Task: estimate the HSE result for B1 Li1 Si1 [F-43m].
Answer: theoretical band gap 1.56 eV

Task: estimate the r2SCAN+rVV10 result for pyrite-type manganese ditelluride [Pa-3].
Answer: theoretical band gap 0.00 eV

Task: estimate the r2SCAN+rVV10 result for In2ZrBr6 [P-3].
Answer: theoretical band gap 2.12 eV

Task: estimate the HSEsol result for ordered CuTe0.5S1.5 [Cc].
Answer: theoretical band gap 1.74 eV

Task: estimate the HSE result for Al1 N3 Si1 Sr1 [Cc].
Answer: theoretical band gap 4.60 eV

Q: What does GGA-PBE give for nickel iron chromium oxide (NiFeCrO4) [Imma]?
A: The theoretical band gap is 0.54 eV.

Q: What does HSE give for orthorhombic CsCaI3 [Pnma]?
A: The theoretical band gap is 5.12 eV.

Task: estimate the HSEsol result for cesium zinc antimonide (CsZnSb) [P6_3/mmc].
Answer: theoretical band gap 1.06 eV

Task: estimate the GW (G₀W₀@HSE06) result for intermetallic CsCaBi [P4/nmm] (start: HSE06).
Answer: theoretical band gap 2.15 eV

Q: What does HSE give for K2NiP2 [Cmcm]?
A: The theoretical band gap is 1.86 eV.

Q: What does r²SCAN give for AgCrS2 (silver chromium disulfide) [R-3m]?
A: The theoretical band gap is 1.18 eV.

Task: estimate the an optimally tuned hybrid with spin-orbit coupling result for Cl3 O1 Pa1 [C2/m].
Answer: theoretical band gap 5.62 eV

Q: What does r2SCAN0 give for elpasolite-type K2NaGaF6 [Fm-3m]?
A: The theoretical band gap is 10.22 eV.

Q: What does HSE give for rubidium beryllium fluoride (RbBe2F5) [C2]?
A: The theoretical band gap is 9.60 eV.

Task: estimate the HSE result for strontium mercury oxide (SrHgO2) [P2/c].
Answer: theoretical band gap 3.97 eV

Task: estimate the HSE06 with spin-orbit coupling result for intermetallic LiScCuGa [F-43m].
Answer: theoretical band gap 0.20 eV

Q: What does r²SCAN give for Ru2SnGe2 [P-4c2]?
A: The theoretical band gap is 0.60 eV.

Task: estimate the DD-r2SCANH with spin-orbit coupling result for cesium sodium rhenium oxide (CsNaRe2O8) [P-3m1].
Answer: theoretical band gap 8.67 eV

Measurements on ZnTe (P63mc) find a band gap of 2.3 eV (nanostructure, micro-photoluminescence of single nanowires at room temperature).
Task: estimate the HSEsol result for wurtzite zinc telluride.
Answer: theoretical band gap 2.26 eV

Task: estimate the GW (G₀W₀@HSE06) result for As2 Ge5 Zn1 [P-4m2] (start: HSE06).
Answer: theoretical band gap 0.31 eV

Q: What does HSE give for cesium palladium sulfide (Cs2Pd3S4) [Fmmm]?
A: The theoretical band gap is 2.39 eV.

Task: estimate the GGA-PBE result for cesium cadmium antimonide (Cs4CdSb2) [P6_3/mmc].
Answer: theoretical band gap 0.57 eV

Task: estimate the r2SCAN+U result for Ag3Co2F7 [P1].
Answer: theoretical band gap 1.57 eV

Task: estimate the r2SCAN+U result for FeSbO4 (iron antimonate) [Cm].
Answer: theoretical band gap 2.00 eV